First-principles data

compound, symmetry, case, functional, remark, result, experiment
Ta3AlC2 MAX phase, -, external pressure of 16 GPa, PBEsol, without LO-TO splitting, highest zone-center phonon 760 cm-1, -
ZnGaAlSO3, P1, -, HSE06, -, density 4.012 g/cm³; mean distance to the nearest neighbour 1.880 Å; lattice constant a 4.614 Å; lattice constant b 4.800 Å; lattice constant c 5.342 Å; mean distance from S to its 3 nearest neighbours 2.287 Å, -
ordered Sn0.375Si0.125Ge0.5, "Amm2, No. 38", -, vdW-DF-cx, -, density of states within about 0.2 eV of the Fermi level 0.088 states/eV per atom, -
PbSi3Ge4, "P3m1, No. 156", -, PBEsol, -, elastic constant C33 129.7 GPa; elastic constant C44 30.46 GPa; Poisson's ratio (Hill average) 0.283; longitudinal speed of sound in a polycrystal 4.625 km/s; transverse speed of sound in a polycrystal 2.544 km/s; elastic Debye temperature 294.9 K, -
Sr2CdB2O6, "C2/m, No. 12", -, HSE06, -, volume 12.4 Å³/atom, -
SrZnAs, "C2/m, No. 12", -, r2SCAN+SOC, -, formation energy -0.91 eV/atom, -
SnGe4Si, "Imm2, No. 44", external pressure of 4.5 GPa, rMS-RPBEl, -, calculated band gap 0.24 eV, -
Ga3Al3P2Sb4, "P3m1, No. 156", -, HSE06, doubtful: it includes the strain energy of another functional's geometry, formation energy -0.30 eV/atom, -
Al6GaP4As3, "R3m, No. 160", -, HSE06, -, calculated smallest direct gap 2.592 eV, -
SrFe2C2, "I4/mmm, No. 139", -, HSE06, -, lowest optical phonon at the zone centre (negative if imaginary) 108.4 cm⁻¹, -
Ti2Ir3RhSn2, "C222, No. 21", -, PET-MAD-S 1.6 (machine-learned potential), -, formation energy -0.69 eV/atom, -
Hf2Ti2N4SO, "Amm2, No. 38", -, HSE06, -, highest zone-centre vibration of the computed cell 861.5 cm⁻¹, -
Sr2CuIn3, Cm, -, LDA, doubtful: it includes the strain energy of another functional's geometry, formation energy -0.39 eV/atom, -
ordered Ge2.5Si0.5N4, "F-43m, No. 216", "biaxial ε∥ = +0.75%, (111) plane", PET-OMat-S (machine-learned potential), -, mean lattice thermal conductivity at 300 K 30.01 W/(m K); lattice thermal conductivity across the c axis at 300 K 29.58 W/(m K); lattice thermal conductivity along the c axis at 300 K 30.87 W/(m K); mean lattice thermal conductivity at 300 K with a single isotope of each element 31.55 W/(m K), -
NbMoRuC, "P-6m2, No. 187", -, r²SCAN, -, lattice constant a 3.024 Å; lattice constant c 13.45 Å; density 9.413 g/cm³; mean distance to the nearest neighbour 2.283 Å, -
Cs3Ta2BiO9, "P-3m1, No. 164", -, PBEsol, -, volume 14.4 Å³/atom, -
2H-TaSe2, -, -, rev-vdW-DF2, -, volume 22.6 Å³/atom, volume 21.58 Å³/atom (diffraction)
ordered Ga0.5Al0.5Te, "P-6m2, No. 187", -, vdW-DF2, -, electron effective mass 0.08 m_e, -
inverse Heusler Mn2RuSn, -, "biaxial ε∥ = -1.5%, (111) plane", HSE06, -, lowest optical phonon at the zone centre (negative if imaginary) 141.6 cm⁻¹, -
α-AgAlO2, -, "biaxial ε∥ = +0.8%, (10-10) plane", PET-OMAD-S (machine-learned potential), -, "energy relative to the unstrained cell 1.801 meV/atom; mean in-plane stress, positive in tension 3.211 GPa", -
Lu6Al2O, "Fm-3m, No. 225", -, SevenNet-0 (machine-learned potential), -, volume 22.9 Å³/atom, -
ordered Ge0.25Si0.75, "R-3, No. 148", -0.5% strain applied along the [0001] axis, PBEsol, -, calculated band gap 0.00 eV, -
NaIF6, "R-3, No. 148", -, r2SCAN0+SOC, -, volume 16.3 Å³/atom, -
InAl5P3N3, "P3m1, No. 156", -, PET-MAD-S 1.6 (machine-learned potential), -, volume 15.9 Å³/atom, -